Calculated properties

PBEsol run on Al1 N4 Sc3 (R-3m) finished: K0 = 222 GPa
PET-OMat-S (machine-learned potential) run on N1 Sc1 (Fm-3m), lattice fixed to that of TiN finished: K0 = 388 GPa [measured: N1 Sc1 (Fm-3m): bulk modulus = 221 GPa (powder, synchrotron XRD in a diamond anvil cell to 53.9 GPa)]
MEAM (force field) run on Cr (Im-3m) finished: K0 = 191 GPa [measured: bulk modulus = 160.2 GPa]
PET-OMat-S (machine-learned potential) run on Nb1 O1 (Pm-3m) finished: K0 = 241 GPa
PBEsol run on ZrO2 (P42/nmc) finished: K0 = 189 GPa [measured: ZrO2 (ZrO2 type, 7-coordinated, P21/c): bulk modulus = 210 GPa]
PBE run on GeSnO3 (Pm-3m) finished: K0 = 153 GPa
PBEsol run on Hf1 O6 Sr2 Zr1 (P4/mmm), pressure: 6 GPa finished: K0 = 196 GPa
PBE run on rock-salt CdS (Fm-3m) finished: K0 = 73 GPa [measured: CdS (P63mc): bulk modulus = 60.7 GPa]
SevenNet-l3i5+D3(BJ) (machine-learned potential) run on Cd2 Hg1 Mg1 Se4 (Cm) finished: K0 = 48 GPa
PBE run on Nb1 Ta1 (Pm-3m) finished: K0 = 183 GPa
PET-OMAD-S (machine-learned potential) run on Pt2LiZn (P4/mmm) finished: K0 = 149 GPa
PET-OMat-S (machine-learned potential) run on Al2 Cu1 Ru1 (P4/mmm) finished: K0 = 154 GPa